{"compound": "Ag4 Cd1 Ga1 La2", "space_group": "R-3m, rhombohedral", "method": "r2SCAN+rVV10", "remark": "doubtful: it includes the strain energy of another functional's geometry", "ΔEf [eV/atom]": -0.3}
{"compound": "AgCuF2", "space_group": "P4/mmm", "method": "SevenNet-l3i5 (machine-learned potential)", "ΔEf [eV/atom]": -0.9}
{"compound": "ordered AlSe0.25S0.75", "space_group": "P-3m1, trigonal", "system": "P-3m1-ordered, unlike-pair fraction 0%", "method": "PET-OMat-S+D3(BJ) (machine-learned potential)", "ΔEf [eV/atom]": -0.8}
{"compound": "C2 Ta1 Ti1", "space_group": "P4/mmm, tetragonal", "method": "MACE-MPA-0 (machine-learned potential)", "ΔEf [eV/atom]": -0.8}
{"compound": "LiFe2Co3O8", "space_group": "R3m", "method": "PBE+U", "ΔEf [eV/atom]": -1.6}
{"compound": "Al1 B3 P3 Sb1", "space_group": "Amm2, orthorhombic", "method": "GGA-PBE", "ΔEf [eV/atom]": 0.2}
{"compound": "ordered Sn0.2Si0.3Ge0.5", "space_group": "R3m, rhombohedral", "method": "PET-OMAD-S (machine-learned potential)", "ΔEf [eV/atom]": 0.1}
{"compound": "zinc germanium nitride", "space_group": "R3m, rhombohedral", "method": "PET-OMat-S (machine-learned potential)", "ΔEf [eV/atom]": -0.1}
{"compound": "ordered ZnSn0.5Ge0.5O3", "space_group": "R3, rhombohedral", "method": "revPBE+D3(BJ)", "remark": "doubtful: it includes the strain energy of another functional's geometry", "ΔEf [eV/atom]": -1.5}
{"compound": "Ag2 Cl3", "space_group": "R-3c, rhombohedral", "method": "SevenNet-l3i5 (machine-learned potential)", "ΔEf [eV/atom]": -0.4}
{"compound": "MgCdZn4O6", "space_group": "R3", "method": "MS2", "remark": "doubtful: it includes the strain energy of another functional's geometry", "ΔEf [eV/atom]": -1.6}
{"compound": "In4C2Sn", "space_group": "R3m", "method": "rev-vdW-DF2", "ΔEf [eV/atom]": 0.7}
{"compound": "Ga3Ge", "space_group": "Pm-3m", "method": "GGA-PBE", "ΔEf [eV/atom]": 0.1}
{"compound": "Fe2 Ga1 Ru1", "space_group": "Fm-3m, cubic", "method": "GGA-PBEsol", "ΔEf [eV/atom]": 0.1}
{"compound": "platinum diarsenide", "space_group": "P-3m1, trigonal", "method": "r2SCAN+rVV10", "remark": "doubtful: it includes the strain energy of another functional's geometry", "ΔEf [eV/atom]": -0.2, "expt.": "PtAs2 (Pa-3): formation enthalpy -175.7 kJ/mol (powder, 298 K, torsion effusion decomposition pressures)"}
{"compound": "Ag1 Li1 O1", "space_group": "F-43m, cubic", "method": "SevenNet-0 (machine-learned potential)", "ΔEf [eV/atom]": -0.7}
{"compound": "FeTeSe", "space_group": "Pmn21", "method": "GGA-PBE", "ΔEf [eV/atom]": -0.1}
{"compound": "Cu1 In2 Sn2", "space_group": "I4/mmm, tetragonal", "method": "PET-OMAD-S (machine-learned potential)", "ΔEf [eV/atom]": 0.0}
{"compound": "Co1 Fe1", "space_group": "P-6m2, hexagonal", "method": "SevenNet-0 (machine-learned potential)", "ΔEf [eV/atom]": -0.1}
{"compound": "Hf1 N1 W1", "space_group": "Cmmm, orthorhombic", "method": "r²SCAN", "remark": "doubtful: it includes the strain energy of another functional's geometry", "ΔEf [eV/atom]": -0.7}
{"compound": "ordered RuGe0.25Sn0.75", "space_group": "R3, rhombohedral", "method": "GGA-PBEsol", "ΔEf [eV/atom]": -0.1}
{"compound": "Pb2ZnSe2Te", "space_group": "Immm", "method": "r²SCAN", "ΔEf [eV/atom]": -0.5}
{"compound": "Ni2 Pd1 Sn1", "space_group": "Fm-3m, cubic", "method": "r²SCAN", "ΔEf [eV/atom]": -0.2}
{"compound": "Ga2 In1 P3", "space_group": "I-4m2, tetragonal", "method": "r²SCAN", "remark": "doubtful: it includes the strain energy of another functional's geometry", "ΔEf [eV/atom]": -0.4}